MACE-MPA-0+D3(BJ) (machine-learned potential) run on α-Si3N4, [1-100] axis strained uniaxially by +1% finished: strain energy = 1.112 meV per atom, σ (uniaxial, tension positive) = 3.413 GPa
HSE06@PBE run on MgZn5O6 (magnesium zinc oxide) (Cm, monoclinic), [100] axis strained uniaxially by -3% finished: calculated lowest direct bandgap = 2.936 eV
SCAN run on Bi2Pb2O7 (bismuth lead oxide) (Fd-3m, cubic) (remark: doubtful: it includes the strain energy of another functional's geometry) finished: E_form = -1.02 eV atom⁻¹
LDA run on defect chalcopyrite CdGa2Se4 (I-4), +3% biaxial strain in the (001) plane finished: conduction-band effective mass = 0.12 m_0 [observed: unstrained CdGa2Se4 (I-4): electron mass 0.14 m_e (single crystal, 13 K, analysis of measured exciton spectra)]
r²SCAN+D3(BJ) run on WPtTe4 (Cm), at 3 GPa finished: D(E) averaged from about 0.2 eV below to about 0.2 eV above EF = 0.312 states/eV per atom
LDA run on TiSi (titanium silicide) (Cmmm, orthorhombic) finished: lowest ω_opt(Γ) (< 0 if imaginary) = 149.5 1/cm
LAK run on NaAs (sodium arsenide) (P4/mmm, tetragonal) finished: D(E) averaged from about 0.2 eV below to about 0.2 eV above EF = 0.259 states/eV per atom, mean Fermi velocity ⟨vF⟩ = 12.68 10⁵ m/s
PBEsol run on LiCd5O3F5 (R3m, rhombohedral), +1% biaxial strain parallel to (0001), zero out-of-plane strain finished: avg. NN distance rNN = 2.165 angstrom, shortest O nearest-neighbour distance = 2.146 angstrom, first-shell O bond distance (max.) = 2.253 angstrom